Calculated properties

At the r2SCAN level, Sr2NiO3Br in P4/nmm shows a v$_t$ (polycrystal) of 2.394 km s⁻¹ and a θ$_D$ from the mean sound velocity of 308.3 K.
According to evGW0@PBEsol, hexagonal WO3 in P6/mmm (+1.12% shear strain between [1-100] and [0001]) has a calculated E$_{gap}$ of 1.53 eV. In the lab, WO3 (P6/mmm) shows a band gap of 2.81 eV (nanostructure, UV-vis diffuse reflectance).
At the EAM (force field) level, Pd8 Ta1 in I4/mmm shows an average volume per atom of 15.1 Å^3/atom.
According to PET-OMAD-S (machine-learned potential), LaY3Si4 in Cm (Cm order with 44% unlike pairs) has a K$_0$ of 79 GPa.
At the HSE06 level, ordered In$_{0.2}$Ga$_{0.2}$Al$_{0.6}$Sb in R3m (biaxial ε$_∥$ = +3%, (0001) plane) shows an average volume per atom of 31.8 Å^3/atom.
According to r2SCAN, NiZn2O4 in Imma (-1.5% biaxial strain in the (010) plane) has an average volume per atom of 10.0 Å^3/atom.
According to PBEsol, Al1 S4 W1 in C2/m has a D(E) averaged from about 0.4 eV below to about 0.4 eV above E$_F$ of 0.190 states/eV per atom.
At the r²SCAN+D3(BJ) level, Mo2 Se6 W1 in P$\bar{6}$m2 ((0001)-plane biaxial strain: +3%, cell clamped out of plane) shows a direction-averaged hole mass m$_h$ (harmonic mean) of 0.885 m_e, a strain energy E$_s$ of 24.96 meV/atom and a half-trace of the in-plane stress tensor (compression negative) of 6.099 GPa.
According to HSE06, Al1 C2 V4 Zn1 in P$\bar{6}$m2 has an average volume per atom of 11.7 Å^3/atom.
According to PET-OMat-S (machine-learned potential), Ti3C2N in Immm has an enthalpy of formation of -1.22 eV per atom.
At the HSE06 level, Co1 Ge1 Zr1 in Pnma (-1% strain applied along the [010] axis) shows a calculated E$_{gap}$ of 0.00 eV.
According to HSE06, N1 O2 Pb1 Ta1 in Imma (cell parameters taken from BaTaNO$_2$) has a calculated E$_{gap}$ of 1.72 eV.
At the r²SCAN+D3(BJ) level, C$_7$H$_{10}$NO$_5$P in P$\bar{1}$ shows an average volume per atom of 8.9 Å^3/atom. Measurements on C7H10NO5P (P-1) find a volume of 9.23 Å³/atom (100 K, diffraction).
At the evGW0@r²SCAN level, KAgH3 in I4/mmm shows a calculated E$_{gap}$ of 1.07 eV.
At the SCAN+rVV10 level, PbCaSn2O6 in P4/mmm shows an enthalpy of formation of -1.99 eV per atom.
According to EAM (force field), Co5 Ni1 Pt4 in P3m1 has an isotropic shear modulus μ (Hill approximation) of 59.24 GPa, a VRH-averaged elastic modulus E of 162.5 GPa, a c$_{11}$ of 295.7 GPa, a c$_{12}$ of 191.5 GPa, a c$_{13}$ of 156.0 GPa and a c$_{33}$ of 296.0 GPa.
At the sX-LDA level, ordered BeSiP$_{1.5}$Sb$_{0.5}$ in C2 shows an average volume per atom of 17.8 Å^3/atom.
At the rMS-RPBEl level, Ni1 Pd1 Pt1 Si2 in Pmc2$_1$ shows a D(E) averaged from about 0.2 eV below to about 0.2 eV above E$_F$ of 0.145 states/eV per atom.
At the DD-r²SCANH level, C1 N4 Si2 in Aea2 (biaxial ε$_∥$ = -1.5%, (010) plane) shows a calculated E$_g$ (direct) of 7.291 eV.
At the HISS+SOC level, TlZn2I5 in C2 (on the lattice of CsZn2I5) shows a calculated E$_g$ (direct) of 3.812 eV and a direction-averaged hole mass m$_h$ (harmonic mean) of 1.414 m_e.
At the HSE12 level, Cu1 Ga1 Se1 Te1 in R3m shows a calculated E$_{gap}$ of 0.00 eV. Experiment gives Cu1 Ga1 Se1 Te1 (I-42d) a band gap of 1.4 eV (film, optical transmittance and reflectance).
At the HSE06 level, As2 Fe1 Ti4 Zr2 in Amm2 shows a calculated E$_{gap}$ of 0.00 eV.
At the MACE-MPA-0 (machine-learned potential) level, B1 Ni2 Ru4 Ti2 in I4/mmm shows a c$_{44}$ of 75.14 GPa, a VRH Poisson's ratio of 0.344, a polycrystalline P-wave velocity of 5.990 km s⁻¹, a v$_t$ (polycrystal) of 2.922 km s⁻¹ and a θ$_D$ from the mean sound velocity of 416.7 K.
At the optB88-vdW level, 4H-germanium (+4.5% shear deformation between [0001] and [11$\bar{2}$0]) shows a strain energy E$_s$ of 5.438 meV/atom and a shear stress of 1.617 GPa.